Computed values

We ran GGA-PBEsol on P4Si2Sr3 (space group C2/c, no. 15) (in the unit cell of Sr3Si2As4) (remark: without LO-TO splitting) and found that its highest phonon wavenumber at q = 0 (without LO–TO splitting) is 466 1/cm.
When a two-dimensional (2D) nanosheet of PtSe2 is calculated with GGA-PBEsol (remark: without LO-TO splitting), the highest phonon wavenumber at q = 0 (without LO–TO splitting) is 231 1/cm.
We ran MACE-MPA-0 (machine-learned potential) on CoGePtSi (space group Pmn21, no. 31) (remark: without LO-TO splitting) and found that its highest phonon wavenumber at q = 0 (without LO–TO splitting) is 413 1/cm.
When MoS4Sn (space group P-6m2, no. 187) is calculated with PBE+D3(BJ) (remark: without LO-TO splitting), the highest phonon wavenumber at q = 0 (without LO–TO splitting) is 426 1/cm.
When HfSnO4 (space group Cmmm) is calculated with LDA (remark: without LO-TO splitting), the highest phonon wavenumber at q = 0 (without LO–TO splitting) is 778 1/cm.
When ZrO2 (space group P42/nmc) (-2.4% uniaxial strain along [001]) is calculated with RPBE (remark: without LO-TO splitting), the highest phonon wavenumber at q = 0 (without LO–TO splitting) is 626 1/cm. Experiment gives unstrained ZrO2 (tetragonal, P42/nmc) a highest zone-centre phonon of 648 cm⁻¹ (powder, Raman spectroscopy).
When Sc2MnS4Cl2 (space group I4/mmm) is calculated with PET-OMat-S (machine-learned potential) (remark: without LO-TO splitting), the highest phonon wavenumber at q = 0 (without LO–TO splitting) is 369 1/cm.
We ran SevenNet-0 (machine-learned potential) on C2GaN (space group P2221, no. 17) (remark: doubtful: it relaxed to a cell whose proportions differ from the given one's by over 8%; without LO-TO splitting) and found that its highest phonon wavenumber at q = 0 (without LO–TO splitting) is 906 1/cm.
We ran GGA-PBEsol on Al2NiRu (space group P4/mmm, no. 123) (remark: without LO-TO splitting) and found that its highest phonon wavenumber at q = 0 (without LO–TO splitting) is 386 1/cm.
We ran PET-OMat-S (machine-learned potential) on Ta3As5 (space group Pmmm) (remark: without LO-TO splitting) and found that its highest phonon wavenumber at q = 0 (without LO–TO splitting) is 209 1/cm.
When GeO4Zr (space group Cmmm, no. 65) is calculated with PET-OMat-S (machine-learned potential) (remark: without LO-TO splitting), the highest phonon wavenumber at q = 0 (without LO–TO splitting) is 753 1/cm. In experiments on GeO4Zr (I41/a), the highest zone-centre phonon is 802 cm⁻¹ (powder, Raman spectroscopy).
We ran PET-MAD-S 1.6 (machine-learned potential) on HfIr2Si4Ti (space group Pm, no. 6) (remark: without LO-TO splitting) and found that its highest phonon wavenumber at q = 0 (without LO–TO splitting) is 479 1/cm.
We ran GFN1-xTB (tight binding) on tetragonal PtS ((100) biaxial strain, ε = +0.5%) (remark: without LO-TO splitting) and found that its highest phonon wavenumber at q = 0 (without LO–TO splitting) is 369 1/cm.
When BN (space group Fmm2, no. 42) (uniaxial strain ε = -1.2% along [100]) is calculated with rev-vdW-DF2 (remark: without LO-TO splitting), the highest phonon wavenumber at q = 0 (without LO–TO splitting) is 1376 1/cm. When unstrained BN (hexagonal, AA' stacking, P63/mmc) is measured, the highest zone-centre phonon is 1366 cm⁻¹ (Raman spectroscopy).
We ran GFN1-xTB (tight binding) on famatinite-type Ga0.75Al0.25As (under biaxial strain of +1.5% in the (100) plane, other dimensions fixed) (remark: without LO-TO splitting) and found that its highest phonon wavenumber at q = 0 (without LO–TO splitting) is 306 1/cm.
When CoFeNi (space group P3m1, no. 156) is calculated with MACE-MPA-0 (machine-learned potential) (remark: without LO-TO splitting), the highest phonon wavenumber at q = 0 (without LO–TO splitting) is 222 1/cm.
We ran MACE-MPA-0 (machine-learned potential) on CdSb4Sn2Zn (space group I-4, no. 82) (remark: without LO-TO splitting) and found that its highest phonon wavenumber at q = 0 (without LO–TO splitting) is 172 1/cm.
When Al5InP6 (space group Cm, no. 8) is calculated with PET-OMAD-S (machine-learned potential) (remark: without LO-TO splitting), the highest phonon wavenumber at q = 0 (without LO–TO splitting) is 439 1/cm.
When MgHfO3 (space group Cmce) is calculated with SevenNet-0 (machine-learned potential) (remark: without LO-TO splitting), the highest phonon wavenumber at q = 0 (without LO–TO splitting) is 683 1/cm.
When Li2Sc (space group I4/mmm, no. 139) (in the unit cell of ScAg2) is calculated with PW91 (remark: without LO-TO splitting), the highest phonon wavenumber at q = 0 (without LO–TO splitting) is 399 1/cm.
When GeMgO5Ti (space group Amm2, no. 38) is calculated with GGA-PBEsol (remark: without LO-TO splitting), the highest phonon wavenumber at q = 0 (without LO–TO splitting) is 793 1/cm.
We ran GGA-PBEsol on CSiO4 (space group P21) (remark: without LO-TO splitting) and found that its highest phonon wavenumber at q = 0 (without LO–TO splitting) is 1221 1/cm.
We ran GGA-PBE on hexagonal diamond Si (space group P63/mmc, no. 194) (remark: without LO-TO splitting) and found that its highest phonon wavenumber at q = 0 (without LO–TO splitting) is 498 1/cm. In experiments on it, the highest zone-centre phonon is 516 cm⁻¹ (4-layer polytype, powder, Raman at room temperature).
We ran r²SCAN on AlCl4Cu (space group P-42c, no. 112) (remark: without LO-TO splitting) and found that its highest phonon wavenumber at q = 0 (without LO–TO splitting) is 513 1/cm.
We ran GGA-PBE on AlLuO3 (space group P3m1, no. 156) (remark: without LO-TO splitting) and found that its highest phonon wavenumber at q = 0 (without LO–TO splitting) is 767 1/cm.
When O4V3 (space group Fd-3m, no. 227) is calculated with PET-OMat-S (machine-learned potential) (remark: not the ground state; without LO-TO splitting), the highest phonon wavenumber at q = 0 (without LO–TO splitting) is 735 1/cm.
When I2K2Na2O (space group I4/mmm, no. 139) is calculated with SevenNet-l3i5 (machine-learned potential) (remark: without LO-TO splitting), the highest phonon wavenumber at q = 0 (without LO–TO splitting) is 374 1/cm.
We ran SevenNet-l3i5+D3(BJ) (machine-learned potential) on Sc2ZrGeO7 (space group Cmc21) (remark: without LO-TO splitting) and found that its highest phonon wavenumber at q = 0 (without LO–TO splitting) is 784 1/cm.
When Ni2ZnC (space group Fm-3m) is calculated with GGA-PBEsol (remark: without LO-TO splitting), the highest phonon wavenumber at q = 0 (without LO–TO splitting) is 283 1/cm.
When GeO7SiY2 (space group Pm, no. 6) is calculated with MACE-MPA-0 (machine-learned potential) (remark: without LO-TO splitting), the highest phonon wavenumber at q = 0 (without LO–TO splitting) is 948 1/cm.
We ran SevenNet-0 (machine-learned potential) on O6Sc2SrZr (space group R32, no. 155) (remark: without LO-TO splitting) and found that its highest phonon wavenumber at q = 0 (without LO–TO splitting) is 711 1/cm.
When NiCuAl2 (space group P4/mmm) is calculated with GGA-PBEsol (remark: without LO-TO splitting), the highest phonon wavenumber at q = 0 (without LO–TO splitting) is 357 1/cm.